Na2PdH4 (space group I4/mmm), neutral O interstitial, 28-atom cell; DFT (PBEsol); calculated widest DOS gap near the Fermi level EF 2.145 eV; calculated energy of the lowest unoccupied state relative to the highest occupied state 2.145 eV
GaNbO4 (space group P2/c), Mo substituting for Nb, 1 in 8; DFT (r2SCAN); calculated widest DOS gap near the Fermi level EF 2.308 eV; calculated energy of the lowest unoccupied state relative to the highest occupied state 0.610 eV
2H-ScCuO2 (space group P63/mmc), La substituting for Sc, 1 in 8; DFT (PBEsol); calculated widest DOS gap near the Fermi level EF 2.164 eV; calculated energy of the lowest unoccupied state relative to the highest occupied state 2.164 eV [lab value: undoped ScCuO2 (phase not stated): band gap 3.5 eV]
C-type scandia; HSE12s; calculated widest DOS gap near the Fermi level EF 6.172 eV; calculated energy of the lowest unoccupied state relative to the highest occupied state 6.172 eV [lab value: band gap 5.9 eV (single crystal)]
PdPbF6 (space group R-3), Cl-on-F substitution (Cl_F), substituted fraction x = 1/24; hybrid DFT (HSE06); calculated widest DOS gap near the Fermi level EF 3.169 eV; calculated energy of the lowest unoccupied state relative to the highest occupied state 3.169 eV
K2Te3 (space group Pnma), Rb substituting for K, 1 in 24; hybrid DFT (HSE06); calculated widest DOS gap near the Fermi level EF 1.355 eV; calculated energy of the lowest unoccupied state relative to the highest occupied state 1.355 eV
Cd6STe5 (space group P3m1); HISS; calculated widest DOS gap near the Fermi level EF 1.514 eV; calculated energy of the lowest unoccupied state relative to the highest occupied state 1.514 eV
TiSi2-type RuAl2, Tl-on-Al substitution (Tl_Al), Tl doping level: 25%; hybrid DFT (HSE06); calculated widest DOS gap near the Fermi level EF 0.338 eV; calculated energy of the lowest unoccupied state relative to the highest occupied state 0.338 eV [lab value: undoped RuAl2 (Fddd): band gap 0.3 eV (polycrystal, 95% dense, Arrhenius fit of resistivity above 500 K)]
lithium hexafluoroplatinate(IV) (Li2PtF6) (space group P42/mnm), neutral Pt vacancy defect (Vac_Pt), periodic cell with 36 atoms; DD-PBE0 (remark: doubtful: the cell, or its vacuum, may be too small for this result); calculated widest DOS gap near the Fermi level EF 2.506 eV
MoTe2 (space group P-6m2), As substituting for Te (site 2 of 3), 4.17% As; rVV10 (remark: doubtful: the moment doesn't fit the electron count, so bands are partly filled on this k-mesh); calculated widest DOS gap near the Fermi level EF 0.433 eV; calculated energy of the lowest unoccupied state relative to the highest occupied state 0.000 eV [lab value: undoped MoTe2 (2H): band gap 1.0 eV (bulk, approximate value)]
Rb3RhH6 (space group Fm-3m), Ba-on-Rb substitution (Ba_Rb) (6-fold site), substituted fraction x = 1/12; DFT (PBEsol); calculated widest DOS gap near the Fermi level EF 2.594 eV; calculated energy of the lowest unoccupied state relative to the highest occupied state 0.000 eV
HgTeSe2 (space group C2/m), neutral antisite Hg on the Te sublattice (Hg_Te), periodic cell with 36 atoms; RS-DDH; calculated widest DOS gap near the Fermi level EF 0.682 eV; calculated energy of the lowest unoccupied state relative to the highest occupied state 0.682 eV